Simulation summary

According to DFT-PBEsol, FeCo₂Ni₄ in R3m has a volume of 10.5 Å³/atom.

At the PET-OMAD-S+D3(BJ) (machine-learned potential) level, stibnite Sb₂S₃ in Pnma shows a volume of 21.8 Å³/atom. Experimentally, it has a volume of 24.37 Å³/atom (diffraction).